DFT results

DFT-LDA gives rhombohedral NiClI [R3m] (at 2 GPa) a cell volume per atom of 20.7 Å³/atom.

rVV10 predicts that Ge2SbGaTe5 [P3m1] (P3m1 order with 20% unlike pairs) has a cell volume per atom of 30.0 Å³/atom.

PET-OMat-S (machine-learned potential) predicts that trigonal FeCuSbAs [P3m1] has a cell volume per atom of 16.9 Å³/atom.

PBEsol+D3(BJ) predicts that antifluorite Li2Te [Fm-3m] (+1.5% uniaxial strain along [001]) has a cell volume per atom of 21.4 Å³/atom. Measurements on unstrained Li2Te (Fm-3m) find a volume of 22.93 Å³/atom (diffraction).

Tersoff (force field) gives Si2C3 [I-4m2] (-1.2% uniaxial strain along [001]) a cell volume per atom of 9.3 Å³/atom.

DFT (PBEsol) gives MnPd [R-3m] (remark: not the ground state) a cell volume per atom of 14.4 Å³/atom. In the lab, MnPd (P4/mmm) shows a volume of 14.84 Å³/atom (diffraction).

DFT (r2SCAN) gives Ta3TiSi8 [C222] a cell volume per atom of 14.4 Å³/atom.

MACE-MPA-0 (machine-learned potential) gives Ag2SiTeO6 [R3] (+2.4% biaxial strain in the (0001) plane) a cell volume per atom of 13.2 Å³/atom.

DFT (r2SCAN) gives orthorhombic Pt₃ZnO₆ [Cmmm] (uniaxial strain ∥ [100]: +0.5%) a cell volume per atom of 11.3 Å³/atom.

PET-OMAD-S (machine-learned potential) gives beta-lithium aluminide a cell volume per atom of 15.8 Å³/atom.

PW91 predicts that wurtzite GaN [P63mc] (at 8 GPa) has a cell volume per atom of 11.6 Å³/atom. Experiment gives GaN (P63mc) at ambient pressure a volume of 11.52 Å³/atom (diffraction).

DFT (PBEsol) gives orthorhombic CuBiF₄ [Cmmm] (at 12 GPa) a cell volume per atom of 13.4 Å³/atom.

DFT (PBE) predicts that MnSb2FeO6 [R3] has a cell volume per atom of 13.1 Å³/atom.

PET-OMAD-S (machine-learned potential) predicts that tetragonal Ta₃W₂Cr₃N₄ [P4mm] (biaxially strained by +1.2% in the (001) plane) has a cell volume per atom of 11.3 Å³/atom.

PBE+D3(BJ) gives orthorhombic SiTeO₄ [Cmmm] a cell volume per atom of 11.3 Å³/atom.

DFT (PBE) predicts that monoclinic Ni₃Bi₄ [C2/m] has a cell volume per atom of 21.5 Å³/atom.

PBE+D3(BJ)-ATM+SOC predicts that rhombohedral NaNbO₃ (sodium niobium oxide) [R3m] (biaxially strained by +1.5% in the (0001) plane) has a cell volume per atom of 12.8 Å³/atom. In the lab, unstrained NaNbO3 (Pbcm) shows a volume of 11.92 Å³/atom (diffraction).

PET-MAD-S 1.6 (machine-learned potential) predicts that trigonal HfZr₂S₆ [P3̄m1] has a cell volume per atom of 19.3 Å³/atom.

non-SCC DFTB (tight binding) predicts that SiO2 [P6222] (+1% biaxial strain in the (0001) plane) has a cell volume per atom of 13.1 Å³/atom. When unstrained SiO2 (P6222) is measured, the volume is 13.23 Å³/atom (diffraction).

DFT (PBE) gives Ti2C [Fd-3m] a cell volume per atom of 13.4 Å³/atom.

AM05 gives cubic Ba₂ZrTiO₆ [Fm3̄m] a cell volume per atom of 13.6 Å³/atom.

PET-OMat-S (machine-learned potential) predicts that RuFeTe2Se2 [P2/m] (+1.5% biaxial strain in the (100) plane) has a cell volume per atom of 20.4 Å³/atom.

DFT (PBE) gives monoclinic La₄S₅O [Cm] a cell volume per atom of 25.8 Å³/atom.

DFT (r2SCAN) gives orthorhombic HfGe₂SiO₈ [Pmmm] (at 7.5 GPa) a cell volume per atom of 9.6 Å³/atom.

GFN1-xTB (tight binding) gives trigonal Nb₂SSe₃ [P3m1] a cell volume per atom of 17.2 Å³/atom.

PET-OMat-S (machine-learned potential) gives trigonal RbAgCl₂ [P3̄m1] a cell volume per atom of 28.5 Å³/atom.

DFT (PBEsol) gives Cd2STe [P3m1] a cell volume per atom of 29.0 Å³/atom.

DFT (PBEsol) predicts that B1 lanthanum arsenide (at 4 GPa) has a cell volume per atom of 27.1 Å³/atom. In experiments on LaAs (Fm-3m) at ambient pressure, the volume is 28.72 Å³/atom (diffraction).

DFT-LDA predicts that hexagonal CrPCl [P6̄m2] (at 6 GPa) has a cell volume per atom of 15.8 Å³/atom.

DFT (PBEsol) gives cubic CeOTe [F4̄3m] a cell volume per atom of 24.3 Å³/atom.

DFT (PBE) gives rutile-type zirconium oxide a cell volume per atom of 13.1 Å³/atom. When ZrO2 (P21/c) is measured, the volume is 11.74 Å³/atom (diffraction).

DFT (PBEsol) predicts that ScPb2SbO6 [P4/mmm] (-2% uniaxial strain along [110]) has a cell volume per atom of 13.2 Å³/atom.